Simulation summary

compound	symmetry	case	expt.	theory	remark	highest phonon wavenumber at q = 0 (without LO–TO splitting) [cm⁻¹]
Sn2GeSi	P-4m2	-0.5% biaxial strain in the (001) plane	-	PET-OMat-S (machine-learned potential)	without LO-TO splitting	324
Sc3Fe2AlO9	Cmmm	-	-	PET-OMat-S (machine-learned potential)	without LO-TO splitting	825
trigonal Cd2SSe	P3m1	uniaxial strain ε = -0.75% along [0001]	-	Stillinger-Weber (force field)	without LO-TO splitting	364
HfNb2C3	C2/m	-	-	SevenNet-l3i5 (machine-learned potential)	without LO-TO splitting	678
LaAgO2	R-3m	+1% uniaxial strain along [0001]	-	PET-OMAD-S (machine-learned potential)	without LO-TO splitting	551
Pb3Zr2TiO9	Amm2	-	-	MACE-MPA-0 (machine-learned potential)	without LO-TO splitting	771
orthorhombic In3PAs2	Pmm2	-	-	DFT (r2SCAN)	without LO-TO splitting	321
hexagonal TaP	P-6m2	under biaxial strain of +1.2% in the (0001) plane	unstrained TaP (I41md): highest zone-centre phonon 411 cm⁻¹ (single crystal, Raman at room temperature)	DFT (PBE)	without LO-TO splitting	355
θ-TaN	P-6m2	-	-	PET-OMAD-S (machine-learned potential)	without LO-TO splitting	534
YScAlN3	Imm2	-	-	PET-OMat-S (machine-learned potential)	without LO-TO splitting	595
tetragonal LiF	I4/mmm	-	LiF (Fm-3m): highest zone-centre phonon 305.2 cm⁻¹	DFT (LDA)	without LO-TO splitting	490
CuZn2InSe4	I-42m	at 2 GPa	-	DFT (PBE)	without LO-TO splitting	219
CsCl-type ScAg	-	-	-	DFT (PBEsol)	without LO-TO splitting	168
hexagonal Ti3B2Si	P63/mmc	-	-	PET-MAD-S 1.6 (machine-learned potential)	without LO-TO splitting	603
tetragonal Sc2Ga2SbN5	I-4m2	-	-	SevenNet-l3i5 (machine-learned potential)	without LO-TO splitting	578
orthorhombic Ti3SnO8	Immm	-	-	DFT (r2SCAN)	without LO-TO splitting	796